| crystal | symmetry | case | method | remark | result | observed |
|---|---|---|---|---|---|---|
| lithium orthotitanate (Li4TiO4) | Cmcm, No. 63 | ε = +1% along [001], all other strain components zero | DFT-PBE | - | total energy per atom referenced to zero strain 0.427 meV atom⁻¹; uniaxial stress (tension positive) 1.484 GPa | - |
| ordered HfVW0.5Mo0.5 | C2/m, No. 12 | - | SevenNet-0 (machine-learned potential) | - | lowest zone-centre optic mode frequency (negative when imaginary) 45.91 cm-1 | - |
| PbAuNd | P-3m1, No. 164 | - | WC | doubtful: it includes the strain energy of another functional's geometry | E − E(P63mc) 89.68 meV atom⁻¹ | - |
| ordered W0.5Mo0.5S0.75Se1.25 | P3m1, No. 156 | - | SCAN | - | computed E_gap 0.77 eV | - |
| Pd2BaP2 | I4/mmm, No. 139 | C2/m before relaxation | DFT-r2SCAN | - | cell volume per atom 19.8 A^3/atom | - |
| FeCo3 | Pmm2 | +0.5% biaxial strain in the (001) plane | TPSS | - | DOS within ~0.2 eV of E_F 1.070 states/eV per atom; mean carrier speed at the Fermi energy 2.327 10⁵ m/s; spin polarisation in the vicinity of the Fermi level -67.67 %; largest local magnetic moment (spin contribution) 2.443 Bohr magnetons | - |
| ThCr2Si2-type Ni2LaAs2 | - | - | DFT-PBEsol | - | DOS within ~0.2 eV of E_F 0.430 states/eV per atom | - |
| ordered InP0.5Sb0.5 | P3m1, No. 156 | P3m1 site ordering, fraction of unlike pairs = 38% | PET-OMat-S (machine-learned potential) | - | formation energy -0.11 eV per atom | - |
| M'-YTaO4 | P2/c | - | DFT (LDA) | doubtful: it includes the strain energy of another functional's geometry | formation energy -3.64 eV per atom | formation enthalpy -2067 kJ/mol (M' monoclinic, powder, 298 K, oxide melt solution calorimetry with literature oxide enthalpies) |
| HgMn2Te3 | I-4m2, No. 119 | ↑↓↑↓ spin stacking of (100) planes | DFT-PBEsol | - | cell volume per atom 31.0 A^3/atom | - |
| TaNbP2 | Pmm2 | -1.5% biaxial strain in the (010) plane | rSCAN | - | DOS within ~0.2 eV of E_F 0.098 states/eV per atom | - |
| Al2Nb3TiC2 | P3m1, No. 156 | ε_biax = +2.4% in the (0001) plane, all other strains zero | DFT-PBEsol | - | computed E_gap 0.00 eV | - |
| Zn5Hg2S6Se | R3m, No. 160 | - | SevenNet-l3i5 (machine-learned potential) | - | Voigt–Reuss–Hill shear modulus 20.61 GPa; Hill Young's modulus E_H 55.49 GPa; C11 89.95 GPa; C12 44.13 GPa; C13 40.62 GPa; C33 113.6 GPa | - |
| VNb2Ti2N5 | R3m, No. 160 | under biaxial strain of +1.5% in the (0001) plane | DFT-r2SCAN | - | cell volume per atom 10.1 A^3/atom | - |
| marcasite-type ruthenium diphosphide | Pnnm, No. 58 | uniaxial strain ε = +2% along [100] | DFT-r2SCAN | - | d_max from Ru to its first coordination shell 2.386 Å; strain averaged over the two transverse directions -0.547 % | - |
| ordered Si0.5Sn0.5 | P-3m1, No. 164 | - | DFT-PBE | - | mean carrier speed at the Fermi energy 4.405 10⁵ m/s | - |
| InNaPCl | P2/m, No. 10 | at 3 GPa | r²SCAN+D3(BJ) | - | cell volume per atom 21.2 A^3/atom | - |
| molybdenum(VI) oxide (MoO3) | - | 2D form, in-plane strain: +2.4%, biaxial | DFT-PBEsol | - | computed direct band gap 2.892 eV | - |
| silicon (Si) | C2/m, No. 12 | uniaxial strain ε = +1.2% along [100] | DFT-PBEsol | without LO-TO splitting | highest Γ-point phonon frequency 530 cm-1 | unstrained Si (diamond cubic, Fd-3m): highest zone-centre phonon 520 cm⁻¹ (single crystal, micro-Raman) |
| ordered NaTa0.5Nb0.5O3 | Fm-3m, No. 225 | uniaxial strain ε = +2% along [110] | DFT-r2SCAN | - | electron effective mass m* 0.44 mₑ | - |
| ordered Zr0.75Hf0.25O2 | Amm2, No. 38 | ε = -3% along [100], all other strain components zero | DFT-PBE | - | mean nearest-neighbor separation 2.058 Å; minimum first-shell coordination distance d_min of Zr 2.052 Å; d_max from Zr to its first coordination shell 2.080 Å | - |
| PbGa2 | Fd-3m, No. 227 | - | DFT-PBE | - | cell volume per atom 23.5 A^3/atom | - |
| Co6TaGe6 | P6/mmm, No. 191 | uniaxial strain ε = -1% along [1-100] | DFT-PBE | - | cell volume per atom 12.9 A^3/atom | - |
| ordered Na2Mo0.5W0.5O4 | F-43m, No. 216 | uniaxial strain ε = +2.4% along [110] | HSE06@PBE | - | computed direct band gap 6.374 eV | - |
| NiMn | R-3m, No. 166 | - | DFT-PBEsol | not the ground state; doubtful | volumetric mass density 9.176 g/cc; mean nearest-neighbor separation 2.421 Å; length of lattice vector a 2.421 Å; lattice parameter c 12.15 Å; average distance from the Mn site to its 12 nearest neighbors 2.441 Å | - |
| VCaGeO5 | C2/c, No. 15 | - | PBE+U | - | cell volume per atom 12.3 A^3/atom | - |
| NbHfN2 | P-6m2, No. 187 | at 15 GPa | DFT-PBEsol | - | DOS within ~0.2 eV of E_F 0.316 states/eV per atom; mean carrier speed at the Fermi energy 4.950 10⁵ m/s | - |
| SnMoS2Se2 | - | 2D form | rev-vdW-DF2 | - | DOS within ~0.2 eV of E_F 0.576 states/eV per atom | - |
| CuInCo2 | Cm, No. 8 | - | DFT-PBEsol | - | volumetric mass density 9.438 g/cc; mean nearest-neighbor separation 2.482 Å; length of lattice vector a 8.611 Å; lattice constant b 2.792 Å; lattice parameter c 4.467 Å; conventional-cell β 103.9 degrees | - |
| Y2TiAlO6 | P4/mmm | - | DFT-PBE | - | volumetric mass density 5.247 g/cc; mean nearest-neighbor separation 2.027 Å; length of lattice vector a 3.806 Å; lattice parameter c 7.615 Å; average distance from the Y site to its 12 nearest neighbors 2.692 Å | - |
| BaMnPBi | I4/mmm, No. 139 | - | DFT (LDA) | - | magnetic moment 0.00 μB per atom | - |
| TaSnS4 | - | sheet, -0.75% uniaxial strain in its plane, at right angles to a shortest lattice vector | DFT-PBEsol | - | WF 5.48 eV | - |